Computed values

r²SCAN run on trigonal ZnCdMgO3 in P3m1 finished: bulk modulus = 121 GPa
PBE run on rhombohedral AlYO3 in R32 finished: bulk modulus = 171 GPa [experimental value: AlYO3 (Pnma): bulk modulus 192 GPa (isothermal equation of state from diffraction to 8.8 GPa)]
optB88-vdW run on cubic C in Fd-3m finished: bulk modulus = 413 GPa [experimental value: bulk modulus 442 GPa (cubic, 298 K)]
RPBE run on cubic GaP in Pa-3 finished: bulk modulus = 68 GPa [experimental value: GaP (F-43m): bulk modulus 88.7 GPa]
Stillinger-Weber (force field) run on trigonal Zn2CdS3 in P3m1, using the CdZn2Se3 cell parameters finished: bulk modulus = 56 GPa
SevenNet-l3i5 (machine-learned potential) run on orthorhombic IrCoTa in Imma finished: bulk modulus = 303 GPa
r²SCAN run on cubic Mg3P in Pm-3m finished: bulk modulus = 54 GPa
MACE-MPA-0 (machine-learned potential) run on rhombohedral NbZrO4 in R-3m finished: bulk modulus = 260 GPa